Formula & Symmetry & System & Theory & Remark & ω_max(Γ) [cm^-1] & expt. \\
\hline
Ti3N & P6322, hexagonal & - & WC & without LO-TO splitting & 600 & - \\
stannite-type Cu2ZnGeSe4 & - & - & BEEF-vdW & without LO-TO splitting & 246 & - \\
TlHCl & I4/mmm, tetragonal & - & DFT (PBEsol) & without LO-TO splitting & 4122 & - \\
PbGeP2 & I-42d, tetragonal & - & PET-OMAD-S (machine-learned potential) & without LO-TO splitting & 369 & - \\
Zr4NiCu & Cmmm, orthorhombic & lattice parameters set to Zr4PdCu values & DFT (r2SCAN) & without LO-TO splitting & 205 & - \\
Ba2SrS3 & Immm, orthorhombic & - & DFT (PBEsol) & without LO-TO splitting & 212 & - \\
Ba2AlTaO6 & Fm-3m, cubic & - & DFT (r2SCAN) & without LO-TO splitting & 785 & - \\
BiNbO4 & C2/c, monoclinic & - & LC-ωPBE & without LO-TO splitting & 799 & BiNbO4 (Pnna): highest zone-centre phonon = 894 cm⁻¹ (powder, Raman scattering at room temperature) \\
Sr2AuSb & Fm-3m & - & DFT (PBEsol) & without LO-TO splitting & 121 & - \\
RbIO3 & Pmn21, orthorhombic & lattice parameters set to CsIO3 values & hybrid DFT (HSE06) & without LO-TO splitting & 829 & - \\
Y3GaN & Pm-3m & - & hybrid DFT (HSE06) & without LO-TO splitting & 441 & - \\
In2AlGaP2Sb2 & Cm, monoclinic & - & PET-MAD-S 1.6 (machine-learned potential) & without LO-TO splitting & 364 & - \\
Mg5TiSn2 & C222, orthorhombic & lattice parameters set to Mg5TiAl2 values & MACE-MPA-0 (machine-learned potential) & without LO-TO splitting & 283 & - \\
SrV2O6 & C2/m, monoclinic & - & DFT (PBEsol) & without LO-TO splitting & 906 & - \\
Ge3TiO8 & Pmmm, orthorhombic & - & DFT (PBEsol) & without LO-TO splitting & 819 & - \\
AgCuF6 & P312, trigonal & - & hybrid DFT (HSE06) & without LO-TO splitting & 528 & - \\
Sc3RuPt2 & P4/mmm, tetragonal & - & DFT (PBEsol) & without LO-TO splitting & 323 & - \\
HgZnSeTe & P3m1, trigonal & - & DFT (r2SCAN) & without LO-TO splitting & 220 & - \\
Sr5Se4Te & Immm & +2.4% uniaxial strain along [001] & DFT (PBEsol) & without LO-TO splitting & 173 & - \\
LiZnGe & F-43m, cubic & - & DFT (PBEsol) & without LO-TO splitting & 450 & - \\
GaAl3As3Sb & P3m1, trigonal & -2.4% isotropic strain within the (0001) plane & GFN1-xTB (tight binding) & without LO-TO splitting & 412 & - \\
CaMgVI6 & P312, trigonal & -1% isotropic strain within the (0001) plane & r2SCAN+D3(BJ) & without LO-TO splitting & 235 & - \\
LiVF6 & C2/m, monoclinic & -2.4% uniaxial strain parallel to [001] & DFT (PBEsol) & without LO-TO splitting & 674 & - \\
Mg6AlSn & P4/mmm, tetragonal & - & PET-OMat-S (machine-learned potential) & without LO-TO splitting & 245 & - \\